First-principles data

formula & symmetry & case & functional & remark & result & expt. \\
\hline
MnP-type NiSi & Pnma & +1.8% shear strain between [001] and [100] & r2SCAN & - & calculated energy gap 0.00 eV & unstrained NiSi (Pnma): band gap = 0 eV (metallic, no gap) \\
cubic PbTiO3 & Pm-3m & - & r2SCAN+rVV10 & - & cell volume per atom 12.1 A^3/atom & PbTiO3 (P4mm): volume = 12.66 Å³/atom (90 K, diffraction) \\
CsSnSb & P63mc & - & PBEsol & - & orientationally averaged effective hole mass (harmonic average) 0.197 m_0; modulus of rigidity (Hill average) 12.90 GPa; Hill Young's modulus EH 32.59 GPa; elastic constant C11 39.33 GPa; elastic constant C12 17.37 GPa & - \\
tetragonal Y2As & P4/nmm, tetragonal & - & PBEsol & - & B0 74 GPa & - \\
V2RhPt & Cmmm & - & PBEsol+SOC & - & DOS within ~0.2 eV of EF 0.913 states/eV per atom & - \\
triclinic C12H10CuN12 & P-1, triclinic & -0.75% equibiaxial strain in (001) & PBEsol+DMFT & - & highest long-lived on-site d-electron moment in the paramagnetic (PM) phase 0.712 Bohr magnetons; instantaneous d-shell moment (maximum over sites) 0.872 Bohr magnetons & - \\
rhombohedral Co2Pt3Cu2 & R3m, rhombohedral & - & EAM (force field) & - & B0 184 GPa & - \\
Ta4V5 & I4/mmm & on the lattice of Ta4Nb5 & WC & - & DOS within ~0.2 eV of EF 1.925 states/eV per atom & - \\
monoclinic Sn6P3Se4S2 & C2/m, monoclinic & - & LDA & - & DOS within ~0.4 eV of EF 0.229 states/eV per atom & - \\
orthorhombic PdSn4 & Ccce, orthorhombic & - & MS1 & doubtful & DOS within ~0.2 eV of EF 0.397 states/eV per atom & - \\
triclinic Ti2Nb4Ni9 & P-1, triclinic & - & MACE-MPA-0 (machine-learned potential) & - & B0 169 GPa & - \\
rhombohedral KLaSe2 & R-3m, rhombohedral & lattice parameters set to KSmSe2 values & r2SCAN & - & calculated energy gap 2.53 eV & - \\
trigonal Sn6GeSi5 & P3m1, trigonal & +1.5% equibiaxial strain in (11-20) & vdW-DF3-opt2 & - & cell volume per atom 28.1 A^3/atom & - \\
Y2RePt3Si4 & P-4m2 & - & MS0 & - & DOS within ~0.2 eV of EF 0.348 states/eV per atom & - \\
trigonal CsLiZrF6 & P-31c, trigonal & - & DD-r2SCANH & - & calculated energy gap 12.69 eV & - \\
tetragonal SnAsO4 & I-4m2, tetragonal & - & r2SCAN & - & ΔHf -1.34 eV atom⁻¹ & - \\
Ca2LuPt7P3 & I-4m2 & - & HSE06 & - & DOS within ~0.4 eV of EF 0.242 states/eV per atom & - \\
trigonal CdZn5S5Se & P3m1, trigonal & - & PBEsol & without LO-TO splitting & highest phonon wavenumber at q = 0 (without LO–TO splitting) 343 cm-1 & - \\
rhombohedral Sc2GeCl2 & R-3m, rhombohedral & - & HSE06+D3(BJ) & doubtful & calculated energy gap 0.21 eV & - \\
Cs2Sc2Bi2S & I4/mmm & - & PET-MAD-S 1.6 (machine-learned potential) & - & modulus of rigidity (Hill average) 15.90 GPa; Hill Young's modulus EH 37.86 GPa; elastic constant C11 70.41 GPa; elastic constant C12 17.33 GPa; elastic constant C13 3.30 GPa; elastic constant C33 24.25 GPa & - \\
monoclinic InGaAlSb3 & Cm, monoclinic & uniaxial strain ε = +3% along [001] & SevenNet-0 (machine-learned potential) & - & cell volume per atom 32.5 A^3/atom & - \\
cubic Fe3CoN4 & P-43m, cubic & - & PBEsol & - & cell volume per atom 9.2 A^3/atom & - \\
orthorhombic Ca2SnO4 & Pbam, orthorhombic & +1.5% equibiaxial strain in (001) & HSE06 & - & calculated energy gap 4.49 eV & unstrained Ca2SnO4 (Pbam): band gap = 5.05 eV \\
ScTiPbN & P63mc & - & LDA & - & DOS within ~0.4 eV of EF 0.564 states/eV per atom & - \\